{"compound": "Pd6SbTe2", "space_group": "I4mm", "system": "at 10 GPa", "method": "r2SCAN", "cell length a [Å]": 3.994, "unit-cell parameter c [Å]": 20.01, "density [g/cm3]": 10.57, "mean nearest-neighbour distance [Å]": 2.655, "shortest Pd–neighbor distance in the first coordination shell [Å]": 2.510, "distance from Pd to its farthest first-shell neighbor [Å]": 2.827}
{"compound": "3R β-CuCNS", "method": "r2SCAN", "cell length a [Å]": 3.786, "unit-cell parameter c [Å]": 16.38, "density [g/cm3]": 2.980, "mean nearest-neighbour distance [Å]": 1.469, "expt.": "a = 3.856, c = 16.453 Å (β, 3R, single crystal, X-ray diffraction); CuCNS (phase not stated): density 2.85 g/cm³ (described as amorphous powder)"}
{"compound": "TiBrI2", "space_group": "Ama2", "method": "r2SCAN+D3(BJ)", "cell length a [Å]": 6.507, "b [Å]": 7.032, "unit-cell parameter c [Å]": 12.01, "density [g/cm3]": 4.613, "mean nearest-neighbour distance [Å]": 2.688, "shortest I–neighbor distance in the first coordination shell [Å]": 2.782}
{"compound": "C14H6Mn2O6", "space_group": "P-1", "system": "at p = 1.5 GPa", "method": "HSE06+D3", "cell length a [Å]": 6.501, "b [Å]": 6.641, "unit-cell parameter c [Å]": 8.058, "density [g/cm3]": 2.057, "mean nearest-neighbour distance [Å]": 1.182, "shortest H–neighbor distance in the first coordination shell [Å]": 1.073, "expt.": "C14H6Mn2O6 (P-1): a = 6.764, b = 6.99, c = 8.232 Å (single crystal, 150 K, single-crystal X-ray diffraction, on the paper's own axes)"}
{"compound": "low-temperature monoclinic BiBaO3", "space_group": "P21/c", "method": "r2SCAN", "cell length a [Å]": 6.201, "b [Å]": 6.162, "unit-cell parameter c [Å]": 10.66, "density [g/cm3]": 7.879, "mean nearest-neighbour distance [Å]": 2.264, "conventional unit cell angle β [deg]": 125.3, "expt.": "BiBaO3 (orthorhombic): density 7.88 g/cm³"}
{"compound": "C6H10N2O4", "space_group": "Ibam", "system": "at p = 4.5 GPa", "method": "r2SCAN+D3(BJ)", "cell length a [Å]": 8.090, "b [Å]": 11.99, "unit-cell parameter c [Å]": 6.291, "density [g/cm3]": 1.895, "mean nearest-neighbour distance [Å]": 1.123, "shortest H–neighbor distance in the first coordination shell [Å]": 1.030, "expt.": "C6H10N2O4 (Ibam): a = 8.251, b = 12.409, c = 7.026 Å (single crystal, 293 K, single-crystal X-ray diffraction, on the paper's own axes)"}
{"compound": "NbV2TiO8", "space_group": "P2/m", "method": "r2SCAN", "cell length a [Å]": 4.625, "b [Å]": 2.971, "unit-cell parameter c [Å]": 9.256, "density [g/cm3]": 4.839, "mean nearest-neighbour distance [Å]": 1.945, "conventional unit cell angle β [deg]": 90.42}
{"compound": "SnPtU", "space_group": "P-62m", "method": "PBEsol", "cell length a [Å]": 7.301, "unit-cell parameter c [Å]": 4.144, "density [g/cm3]": 14.37, "mean nearest-neighbour distance [Å]": 2.854}